Ge$_3$Sn [P$\bar{3}$m1] / PBEsol / lattice constant a 4.169 Å / lattice constant c 13.66 Å
CaMnBi2 [P4/nmm], (100) surface, 4.6 Å film / LDA (remark: not the ground state) / density of states within about 0.2 eV of the Fermi level 0.731 states/eV per atom / spin polarisation near the Fermi level -39.54 % / largest spin moment on one atom 4.176 μB
(001)-oriented CePtSi$_2$ surface [Cmcm], 4.2 Å thin film / PBE (remark: doubtful) / density of states within about 0.2 eV of the Fermi level 2.062 states/eV per atom
GdH$_3$O$_3$ [P6$_3$/m] / PBE / volume 9 Å³ per atom [expt.: volume = 9.00 Å³/atom (diffraction)]
Ba$_4$In$_2$S$_5$Te$_2$ [P4/mbm], neutral indium vacancy, supercell of 26 atoms / PBE / largest shift of a host atom 0.300 Å
(010)-oriented Pt$_2$GeSi surface [P2$_1$/m], 7.3 Å thin film / PBEsol (remark: doubtful) / density of states at the Fermi level 0.352 states/eV per atom
tetragonal SrTiO$_3$, neutral titanium vacancy, supercell of 40 atoms / PBEsol (remark: doubtful: the moment doesn't fit the electron count, so bands are partly filled on this k-mesh) / calculated widest gap near the Fermi level 1.794 eV / calculated gap between filled and empty levels 0.000 eV [expt.: undoped SrTiO3 (perovskite, I4/mcm): band gap = 3.26 eV (single crystal, 3 K, optical absorption)]
CoNi$_2$Si$_6$ [Immm], neutral interstitial carbon atom, 36-atom supercell, elemental reference states / PET-OMat-S (machine-learned potential) / formation energy 3.6 eV
Ca$_2$PdCd [Amm2] / PBE / lattice constant a 4.585 Å / lattice constant b 4.158 Å / lattice constant c 11.36 Å / density 4.586 g/cm³ / mean distance to the nearest neighbour 2.999 Å / shortest distance between two atoms 2.805 Å
Hf$_3$Zr$_2$Sn [Pmm2] / PET-MAD-S 1.6 (machine-learned potential) / formation energy -0.2 eV per atom
(11$\bar{2}$0)-oriented TiRh surface [R$\bar{3}$m], 7.3 Å thin film / PBEsol / surface energy 2.0 J/m²
Cd3SSeTe [Cm], (010) surface, 4.3 Å film / HSE06@PBE / calculated smallest direct gap 2.821 eV
PtAgPb [Imma] / LDA / density of states within about 0.4 eV of the Fermi level 0.575 states/eV per atom
CoFe [P-6m2], (11-20) surface, 6.1 Å film / PBE (remark: doubtful) / largest spin moment on one atom 2.864 μB
rhombohedral LaAlO3 [R-3c] / PBEsol / volume 11 Å³ per atom [expt.: volume = 11.05 Å³/atom (diffraction)]
(110)-oriented Pd surface [Fm$\bar{3}$m], 8.4 Å thin film / LDA (remark: doubtful: it includes the strain energy of another functional's geometry) / surface energy 2.2 J/m² [expt.: Pd (fcc, Fm-3m): mean surface energy = 2.1 J/m²]
Ga$_5$AlN$_6$ [P31m], nitrogen-site carbon (site 3 of 3), dopant: C, 5.56% / vdW-DF (remark: doubtful: the moment doesn't fit the electron count, so bands are partly filled on this k-mesh) / net spin moment of the cell 0.836 μB / largest spin moment on one atom 0.252 μB
HfCo$_2$ [Fd$\bar{3}$m], cobalt-site iron, sublattice concentration 1/16 / PBEsol (remark: doubtful) / density of states within about 0.4 eV of the Fermi level 1.283 states/eV per atom / spin polarisation near the Fermi level -9.69 % / net spin moment of the cell 3.844 μB / largest spin moment on one atom 1.397 μB
PtPdSi$_2$ [P2$_1$/m], silicon-site indium (site 1 of 2), at a (010) biaxial strain of -3% (ordered structure's axes), site fraction 1/16 / r2SCAN+D3(BJ)-ATM / density of states within about 0.4 eV of the Fermi level 0.202 states/eV per atom
(110)-oriented body-centered cubic Mo surface, 13.2 Å thin film / LDA / surface energy 3.3 J/m² [expt.: Mo (Im-3m): mean surface energy = 1.96 J/m² (solid at melting point)]
(001)-oriented rock salt NiH surface, 5.6 Å thin film / PBEsol (remark: doubtful) / density of states within about 0.2 eV of the Fermi level 0.592 states/eV per atom
(101)-oriented YCo$_2$B$_2$ surface [I4/mmm], 10.0 Å thin film / r2SCAN (remark: doubtful: it includes the strain energy of another functional's geometry) / surface energy 2.6 J/m²
(0001)-oriented C40 TaGe$_2$ surface, 6.8 Å thin film / optB88-vdW / density of states within about 0.2 eV of the Fermi level 0.952 states/eV per atom
InAl3AsBi3 [Cm], (010) surface, 4.4 Å film / LDA / electron affinity 3.7 eV
(001)-oriented Ta$_2$TiC$_3$ surface [Immm], 14.1 Å thin film / r2SCAN (remark: doubtful: it includes the strain energy of another functional's geometry) / surface energy 3.8 J/m²
CuZnO2 [R3m], In substituting for Zn, 14.3% In / r2SCAN / lattice constant a 3.227 Å / lattice constant c 15.81 Å / mean distance from the doped site to its 4 nearest neighbours 2.068 Å / change in volume per atom 2.748 %
eta-AuSn4 [Ccce], (001) surface, 13.3 Å film / PBE / density of states within about 0.2 eV of the Fermi level 0.569 states/eV per atom
(11$\bar{2}$0)-oriented In$_2$AsSb surface [P3m1], 4.5 Å thin film / HSEsol / ionization potential 5.6 eV
GaAl3B2As6 [Cm], neutral B vacancy (site 2 of 2), 36-atom cell / PBE / mean outward shift of the defect site's first shell of neighbours 0.002 Å / largest shift of a host atom 0.473 Å
InGaAlP$_3$ [P3m1] / PBE / formation energy -0.4 eV per atom
ZrTi5N6 [C2/m], neutral N vacancy (next to 6 Ti), 24-atom cell, from the pure elements / PBE / formation energy 2.5 eV
Al$_2$InGaSb$_4$ [P$\bar{4}$2m] / PBEsol / mean electron effective mass 0.12 electron masses